Simulation summary

crystal & symmetry & system & theory & atomic volume [Å³/atom] & experiment \\
\hline
triclinic AgSb$_{2}$F$_{12}$ & #2 & - & rVV10 & 14 & volume = 14.65 Å³/atom (diffraction) \\
tetragonal K$_{2}$CuAuC$_{4}$ & #123 & - & DFT-LDA & 21 & - \\
orthorhombic CClF$_{3}$ & #36 & under 6 GPa & r²SCAN+D3(BJ) & 12 & - \\
tetragonal Mg$_{2}$BeZn$_{2}$Te$_{5}$ & #119 & uniaxial strain ε = -1.6% along [110] & PET-OMAD-S (machine-learned potential) & 29 & - \\
tetragonal Nb$_{5}$Ir$_{4}$Pd & #123 & uniaxial strain ε = -1% along [001] & r2SCAN meta-GGA & 16 & - \\
Mg2AgAlTe4 & I-42m & -1% biaxial strain in the (100) plane & HSE06 hybrid DFT & 32 & - \\
cubic Ba$_{2}$GaTaO$_{6}$ & #225 & - & DFT (PBEsol) & 13 & - \\
cubic Na$_{3}$VTe$_{4}$ & #215 & - & DFT (PBEsol) & 53 & - \\